Calculated properties

Calculations on InLuO3 (space group #185) with PBE0 yield a volume of 13.6 Å³/atom.

Calculations on a (221)-oriented surface of Fe3Zr (space group #221) with r2SCAN yield a surface energy of 1.43 J/m2.

With r2SCAN, we obtain for a (121)-oriented surface of monoclinic LiO2Y a surface energy of 0.99 J/m2.

Calculations on InSbS2 (space group R-3m) with r2SCAN+rVV10 yield a density of 5.08 g/cm³, an energy above competing phases of 107 meV/atom, a cohesive energy of 3.35 eV/atom and a states at Fermi level of 0.15 per eV per atom.

With derived from AMSET without the carriers' screening of phonons (r2SCAN's bands fitted to HSE06's, with spin-orbit coupling), and from the phonons' Boltzmann equation (r2SCAN+rVV10), we obtain for Mg5Te4S (space group I-4m2) a peak figure of merit with electrons at 600 K for the lattice scaled from 300 K of 0.041.

With r2SCAN, we obtain for cubic double perovskite Ba2CaMoO6 a net magnetic moment of 0.00 μB/atom.

Calculations on AlCdSbTe (space group #160) with HSE06+D3, of the electrons alone, at long wavelengths yield a birefringence of 0.052 and a refractive index of 2.914.

With AMSET without the carriers' screening of phonons (r2SCAN's bands fitted to HSE06's, with spin-orbit coupling), we obtain for ordered Mg0.75Zn0.25Te (space group #215) a mobility of electrons at 600 K by AMSET of 76 cm²/(V s), a peak power factor with electrons at 600 K by AMSET of 6.4 μW/(cm K²), a Seebeck coefficient with 10¹⁹ electrons per cm³ at 600 K by AMSET of -238 μV/K, a peak figure of merit with electrons at 600 K for an assumed lattice of 0.30, a mobility of electrons at 600 K by AMSET along the second-best axis of 76 cm²/(V s) and a rate at which polar phonons scatter electrons in the pure crystal at 600 K of 96.9 per ps.

Calculations on Ti8ON3 (space group C2/m) with r2SCAN yield a spread of the superconducting gap over the Fermi surface in r2SCAN of 32 %, a coherence length without defects in r2SCAN of 19 nm, a London penetration depth without defects in r2SCAN of 80 nm, a product of λ and the phonons' mean square energy in r2SCAN of 899 meV² and a logarithmic mean energy of the phonons that couple in r2SCAN of 25.8 meV.

With r2SCAN, we obtain for Ba2ZnSi2O7 (space group C2/c) a shear modulus of 36 GPa and a Young's modulus of 95 GPa.

Calculations on HfNaO4Sc (space group #26) with r2SCAN yield a lattice thermal conductivity in its best direction at 300 K by the Boltzmann equation in r2SCAN of 9.92 W/(m K).

Calculations on chalcopyrite As2MgSn (space group #122) with r2SCAN+rVV10 with independent particles and HSE06's gap, where absorption reaches 1 per μm yield a photon energy at which absorption reaches 1 per μm of 1.41 eV.

With G₀W₀@r2SCAN (with r2SCAN's spin-orbit coupling added), we obtain for orthorhombic HfO3Sr (space group #62) a theoretical least direct gap by G0W0 with spin-orbit coupling of 6.47 eV and a theoretical excess of the least direct gap over the band gap by G0W0 with spin-orbit coupling of 0.00 eV.

With r2SCAN, we obtain for Al2BNi6 (space group #225) a formation energy of -0.45 eV/atom.

With r2SCAN+rVV10, we obtain for AuCsP (space group #64) a bulk modulus of 27 GPa.

With r2SCAN, we obtain for CN4Sr4 (space group #62) a volume of 18.8 Å³/atom. Experiment gives CN4Sr4 (Pnma) a volume of 18.72 Å³/atom (150 K, diffraction).